r2SCAN0 predicts that As substituting for S in KYS2 (space group R-3m) (12.5% As) has a calculated largest gap near EF of 2.048 eV, a calculated occupied-unoccupied gap of 0.000 eV, a total magnetic moment per cell of 1 μ_B and a highest spin moment of any atom of 0.355 μ_B. In the lab, KYS2 (R-3m) shows a band gap of 4.01 eV (doped, band edge in photoluminescence excitation).

DFT-PBEsol predicts that trigonal GeSi2C2Sn (space group P3m1, no. 156) has a DOS near EF (about ±0.4 eV) of 0.119 states/eV per atom.